According to rVV10, In_Ge (site 2 of 2) in rhombohedral Ge₂Bi₂Te₅ (R3m, no. 160) (on 1 of 8 sublattice sites) has a substitution energy E_sub of -0.1 eV.

According to PBEsol, Cl substituting for F in LaCrF6 (Fm-3m) (1 in 24) has an average distance from the dopant site to its nearest neighbor of 2.296 Å and a volumetric strain based on volume per atom of -6.422 %.

According to BEEF-vdW, Ta_Ti in tetragonal Mg₂TiIr₅B₂ (P4/mbm, no. 127) (on 1 of 4 sublattice sites) (remark: doubtful: it includes the strain energy of another functional's geometry) has a substitution energy E_sub of 0.7 eV.

At the HSE06 level, the (11-20) surface of Ti2PtCuAl2 (P-6m2) (4.3 Å film) shows an E_vac − E_F of 4.6 eV.

According to HSE06, Rh_Ir in tetragonal Ir₄InSe₈ (I4̄m2, no. 119) (on 1 of 8 sublattice sites) has a density of electronic states g(E) within roughly 0.4 eV on either side of the Fermi level of 0.300 states/eV per atom.

According to HSE06, Br substituting for Te (site 2 of 4) in HgZn5Te6 (R3) (1 in 12) (remark: doubtful: this method may have relaxed the cell to another structure than the given one) has a calculated largest spacing between adjacent energy levels near the Fermi level of 1.451 eV.

According to HSE06, Br_I in hexagonal cesium magnesium iodide (P6₃/mmc, no. 194) (on 1 of 18 sublattice sites) has a calculated largest spacing between adjacent energy levels near the Fermi level of 4.173 eV and a calculated energy of the lowest unoccupied state relative to the highest occupied state of 4.173 eV. As measured, undoped CsMgI3 (CsNiCl3 type, P63/mmc) has a band gap of 4.8 eV (approximate value).

At the HISS level, the (100) face of orthorhombic BaY₂NiO₅ (Immm, no. 71) (film 7.5 angstroms in thickness) (remark: not the ground state) shows a calculated E_g of 3.9 eV. When bulk BaY2NiO5 (Immm) is measured, the band gap is 2.3 eV (photoemission and inverse photoemission).

According to HSE06, monoclinic La₂YGa₃N₆ (C2, no. 5) has an average volume per atom of 15 Å³/atom.

According to PBEsol, the (001) face of cubic neptunium arsenide (Fm3̄m, no. 225) (film 8.6 angstroms in thickness) has an average nearest-neighbor distance ⟨d_NN⟩ of 2.814 Å, a film thickness (nucleus to nucleus) of 5.926 Å and a minimum distance between any two atoms of 2.765 Å.

According to HSEsol+SOC, the (112̄0) face of rhombohedral RbLi₂InCl₆ (R3̄, no. 148) (film 12.7 angstroms in thickness) has a conduction band minimum below the vacuum level of 3.6 eV.

According to r2SCAN, the (100) face of tetragonal Ir₂CuO₆ (P4₂/mnm, no. 136) (film 8.9 angstroms in thickness) has an average nearest-neighbor distance ⟨d_NN⟩ of 1.905 Å, a film thickness (nucleus to nucleus) of 8.861 Å and a minimum distance between any two atoms of 1.820 Å.